Compound; Symmetry; System; experiment; Functional; Remark; Result
SFMO; P4/mmm; P4/mmm ordering, 33% unlike pairs; Sr2FeMoO6 (I4/mmm): volume = 12.28 Å³/atom (diffraction); r2SCAN; -; volume per atom 12.3 Å³/atom
TiPt₅P; P4/mmm; -; -; LDA; -; computed E_gap 0.00 eV
AgCu₂I₄; P4̄2m; -1% biaxial strain parallel to (110); -; HSE06; -; computed E_gap 0.00 eV
Fr₃HI₂; P3̄m1; -; -; PET-MAD-S 1.6+D3(BJ) (machine-learned potential); -; lowest zone-centre optic mode frequency (negative when imaginary) -137.0 1/cm
MgTi₂O₄; Cmcm; -; -; PBEsol; doubtful: the average over energy may be far from the value at the Fermi level itself, and can even change the other way; DOS near EF (about ±0.4 eV) 0.398 states/eV per atom
Hf4NbN4; I4/m; -; -; r2SCAN; -; volume per atom 12.5 Å³/atom
C₇H₃ClN₂O₂; P1̄; +1.5% biaxial strain parallel to (001); unstrained C7H3ClN2O2 (P-1): volume = 12.91 Å³/atom (294 K, diffraction); rVV10; -; volume per atom 12.3 Å³/atom
mercury selenide; P3₂21; -; HgSe (F-43m): volume = 28.15 Å³/atom (diffraction); PET-MAD-S 1.6 (machine-learned potential); -; volume per atom 28.0 Å³/atom
Mg₂Pb₂SSe₃; P3m1; -; -; r2SCAN; -; volume per atom 31.1 Å³/atom
InGa3Al2N6; C222; -1% biaxial strain in the (001) plane; -; r2SCAN; -; volume per atom 11.6 Å³/atom
Sc6SiC2I6; C2/m; -; -; r2SCAN+D3(BJ); doubtful; electron effective mass 0.57 m₀
C₆FI₂N₃O₆; C2; 2 GPa; -; r2SCAN+D3(BJ); -; computed E_gap 1.85 eV
AuCu; Pm3̄m; -2.4% biaxial strain parallel to (001); -; PBEsol; doubtful: the k-mesh, or the interpolation on it, may be too coarse; strain energy Es -3.838 meV per atom
TiAu4; I4/m; +2% biaxial strain in the (001) plane; -; EAM (force field); -; "strain energy Es 2.344 meV per atom; mean biaxial stress (tension positive) 0.982 GPa"
Zn₂Sn₂BiAsSb₂; P1; -; -; PBEsol; -; distance from Sn to its farthest first-shell neighbor 2.885 Å
UNi4Zn; F-43m; +0.8% biaxial strain in the (001) plane; -; PBEsol; -; "DOS near EF (about ±0.2 eV) 0.981 states/eV per atom; strain energy Es 1.156 meV per atom; mean biaxial stress (tension positive) 1.855 GPa"
Y₂Pd₃ZnSi₄; P4̄m2; -1% biaxial strain parallel to (001); -; HSE06; doubtful; strain energy Es 0.956 meV per atom
Cu₁₂InSn₂; I4/m; -; -; r2SCAN; -; "ρ 9.153 g/cm3; average nearest-neighbor distance ⟨dNN⟩ 2.584 Å; lattice parameter along the a axis 6.044 Å; lattice parameter c 11.07 Å; mean bond length between the Cu site and its 12 nearest neighbours 2.667 Å"
K₂AgCuTe₂; P6̄m2; -; -; PBEsol; without LO-TO splitting; maximum zone-center phonon frequency (no LO-TO splitting) 180 1/cm
Ta₂CrS₆; P3̄1m; -; -; HSE06+D3(BJ); -; "DOS near EF (about ±0.2 eV) 0.162 states/eV per atom; spin polarization near the Fermi level -97.45 %; largest atomic spin magnetic moment 2.791 μ_B"
Mg₆GeO₈; Fm3̄m; +1.6% (001) biaxial strain, out-of-plane dimension fixed; -; PBEsol; -; electron effective mass 0.34 m₀
TaIrP; Pnma; -; -; r2SCAN; -; DOS near EF (about ±0.4 eV) 0.621 states/eV per atom
NiAgCo₃; Cm; -; -; MACE-MPA-0 (machine-learned potential); -; bulk modulus B0 162 GPa
magnesium indium selenide; I422; 4 GPa; -; r2SCAN; -; computed smallest valence-to-conduction band gap at the same k-point 0.531 eV